Calculations on tetragonal LaAlGe (I4<sub>1</sub>md, no. 109) with PET-OMAD-S (machine-learned potential) yield a volume of 23 Å3/atom. As measured, it has a volume of 23.23 Å³/atom (diffraction).

Calculations on tetragonal LaCuP (I4<sub>1</sub>md, no. 109) with PBEsol yield an electron-phonon resistivity at 300 K of 64 μΩ cm.

Calculations on monoclinic Ta<sub>2</sub>NbRu<sub>6</sub>Pt<sub>3</sub> (C2/m, no. 12) (under an applied pressure of 4 GPa) with HSE06 yield a near-Fermi-level density of states (DOS, window half-width ≈ 0.4 eV) of 0.466 states/eV per atom.

Calculations on orthorhombic K<sub>4</sub>Br<sub>2</sub>IClF<sub>4</sub> (Amm2, no. 38) with r2SCAN yield a min. optical phonon freq. at Γ (imag. as negative) of 28.24 cm-1, a mean electronic dielectric constant ε<sub>∞</sub> of 2.641 and a direction-averaged n(0) of 1.625.